Compound  Space group  System  Theory  Remark  Net moment [μB per atom]  measured
ScMnS₃  Pnma, #62  -  MS1  -  0.80  -
oxygen (O)  P4₂/mnm, #136  under 4 GPa  TASK  -  1.00  -
Co₄Ni₄N  I4/mmm, #139  +1.2% [001] uniaxial strain  rev-vdW-DF2  -  0.79  -
MnPtGe  P6₃/mmc, #194  -  HISS  -  1.42  MnPtGe (P-62c): saturation moment per atom 1.1 μB (powder, 1.8 K, SQUID magnetometry)
Fe2Si  P-3m1  +1% biaxial strain in the (0001) plane  DFT (LDA)  -  0.64  -
Co₃Ag₆Sn₂Bi  P3m1, #156  -  r2SCAN+rVV10  doubtful  0.31  -
CoNb  Pm-3m, #221  with the lattice vectors of CoV  DFT-HSE06  -  0.92  -
NaBaVF₆  P312, #149  (0001) in-plane biaxial strain of +1%, no out-of-plane cell relaxation  DFT (LDA)  -  0.22  -
FePd2Mn5  I4/mmm  at 1.5 GPa  DFT-PBEsol  doubtful  0.73  -
MnCo  Pm-3m  +4.5% uniaxial strain along [001]  DFT-r2SCAN  -  2.03  -
rambergite (manganese(II) sulfide)  -  -  PBEsol+SOC  not the ground state  2.45  -
MnCo₄Ga₃  Pmmm, #47  -  MS-B86bl  doubtful  0.61  -
BaCo₆As₂  P4/mmm, #123  (001) in-plane biaxial strain of +2.4%, no out-of-plane cell relaxation  DFT-r2SCAN  -  1.14  -
HoSCl  Pmmn, #59  -  EV93  -  1.33  -
FeCo₃  P4/mmm, #123  with the lattice vectors of FeRu₃  DFT (LDA)  -  1.04  -
Co₇Al  Fm-3m, #225  -  DFT-PBEsol  -  1.21  -
RuNiCo₄  C2/m, #12  with the lattice vectors of RuIrCo₄  HSE03  -  1.84  -
VPd₅Te  P4/mmm, #123  +0.75% [001] uniaxial strain  DFT-PBEsol  -  0.00  -
WRu  Pm-3m, #221  with the lattice vectors of TiRu  AM05+SOC  -  0.14  -
ZrMnPd₆  P4/mmm, #123  with the lattice vectors of TaMnPd₆  DFT (LDA)  -  0.50  -
MgRhCo2C  P4/mmm  +1.5% biaxial strain in the (001) plane  DFT-r2SCAN  -  0.45  -
Ba₃FeTa₂O₉  P-3m1, #164  -  DFT-r2SCAN  -  0.27  -
VBr₂I  Ama2, #40  90° magnetic spiral  DFT (LDA)  -  0.00  -
LaMnSbO6  P312  at 3 GPa  PBEsol+U  -  0.33  -
Zr₃Co₃Zn₂Hg  Amm2, #38  -  DFT-PBEsol  -  0.04  -
Ta2TiWCo8  P-4m2  at 6 GPa  LAK  doubtful  1.08  -
SrLuFe2O5  P4/mmm  -  DFT-HSE06  -  1.00  -
UNiGa5  P4/mmm  -  DFT-r2SCAN  not the ground state  0.32  -
RbCuMnTe₂  I-4m2, #119  -1.2% [001] uniaxial strain  DFT (LDA)  -  1.00  -
iron(III) bromide (FeBr₃)  R-3, #148  -  HISS  not the ground state  1.25  -
Sr₂CoAl₂O₆  C2/m, #12  -  DFT-PBEsol  -  0.27  -
V₂RhS₄Se₂  P3m1, #156  -  rMS-RPBEl  -  0.20  -